Simulation summary

trigonal Ba2As (space group P-3m1), compare: mixture by DFT (PBEsol) → volume in PBEsol 50.48 Å³ per atom, formation energy in PBEsol -0.873 eV per atom [experimental value: Ba2As (I4/mmm): volume 38.07 Å³/atom (diffraction)]
tetragonal Sm3Y2Pt2Bi (space group I-42m), compare: mixture by DFT (PBEsol) (remark: 4f levels left out) → volume in PBEsol 26.12 Å³ per atom, formation energy in PBEsol -0.894 eV per atom
BaLaMg4Cu18 (space group P-6m2), compare: mixture by DFT (PBEsol) → volume in PBEsol 14.67 Å³ per atom, formation energy in PBEsol -0.095 eV per atom
cubic Fe7Ni8Ge8 (space group F-43m), compare: mixture by DFT (PBEsol) → volume in PBEsol 14.13 Å³ per atom, formation energy in PBEsol -0.013 eV per atom, largest moment on an atom in PBEsol 2.80 μB
tetragonal Nb4MnAlSi2 (space group I4/mcm), compare: mixture by DFT (PBEsol) → volume in PBEsol 15.18 Å³ per atom, formation energy in PBEsol -0.477 eV per atom, largest moment on an atom in PBEsol 1.99 μB
hexagonal Sc6FePd2 (space group P-62m), compare: mixture by DFT (PBEsol) → volume in PBEsol 19.17 Å³ per atom, formation energy in PBEsol -0.431 eV per atom, largest moment on an atom in PBEsol 0.00 μB
tetragonal Nb10ZnAl4 (space group P4_2/mnm), compare: mixture by DFT (PBEsol) → volume in PBEsol 16.58 Å³ per atom, formation energy in PBEsol -0.269 eV per atom
monoclinic SrY2Zr6N9 (space group C2/m), compare: mixture by DFT (PBEsol) → volume in PBEsol 12.74 Å³ per atom, formation energy in PBEsol -1.813 eV per atom
orthorhombic CoBe2 (space group Cmmm), compare: elements by DFT (PBEsol) → volume in PBEsol 8.25 Å³ per atom, formation energy in PBEsol -0.281 eV per atom, largest moment on an atom in PBEsol 0.00 μB
orthorhombic ordered HfGe0.5Si1.5 (space group Pmmn), compare: mixture by DFT (PBEsol) → volume in PBEsol 16.26 Å³ per atom, formation energy in PBEsol -0.635 eV per atom
monoclinic Nb13Co11Ge12 (space group Pm), compare: mixture by DFT (PBEsol) → volume in PBEsol 14.03 Å³ per atom, formation energy in PBEsol -0.500 eV per atom, largest moment on an atom in PBEsol 0.00 μB
hexagonal TiW4C5 (space group P6_3/mmc), compare: mixture by DFT (PBEsol) → volume in PBEsol 10.14 Å³ per atom, formation energy in PBEsol -0.391 eV per atom
cubic V2GaAl20 (space group Fd-3m), compare: mixture by DFT (PBEsol) → volume in PBEsol 16.20 Å³ per atom, formation energy in PBEsol -0.087 eV per atom
rhombohedral CuAl31As31I (space group R3m), compare: mixture by DFT (PBEsol) → volume in PBEsol 22.97 Å³ per atom, formation energy in PBEsol -0.406 eV per atom